formula & symmetry & case & theory & remark & result & measured \\
\hline
hcp potassium & P6_3/mmc, #194 & - & SevenNet-l3i5 (machine-learned potential) & - & cell volume per atom 75 Å^3/atom & K (Im-3m): volume = 75.62 Å³/atom (diffraction) \\
Al5InGa2Sb2As6 & Pm & - & PBE+rVV10L & - & electron effective mass 0.06 m_0 & - \\
CaHfO2F2 & R3m, #160 & ε = -2.4% along [11-20], all other strain components zero & DFT-LDA & - & average nearest-neighbor distance 2.108 Å; shortest O nearest-neighbour distance 1.950 Å; distance from oxygen to the furthest atom in its first coordination sphere 2.635 Å & - \\
GaAlNP & R3m & at 2.5 GPa & PET-MAD-S 1.6 (machine-learned potential) & without LO-TO splitting & highest Γ-point phonon frequency 696 1/cm & - \\
AlB3N2As2 & P3m1 & - & rev-vdW-DF2 & - & cell volume per atom 13 Å^3/atom & - \\
rock-salt scandium antimonide & Fm-3m, #225 & - & DFT-LDA & without LO-TO splitting & highest Γ-point phonon frequency 228 1/cm & - \\
SnSSe & C2/m, #12 & - & r2SCAN+rVV10 & doubtful: it includes the strain energy of another functional's geometry & formation energy -0.5 eV per atom & - \\
barium titanium zirconium oxide Ba2TiZrO6 & P4mm, #99 & - & PBE0 & - & theoretical smallest valence-to-conduction band gap at the same k-point 4.770 eV & - \\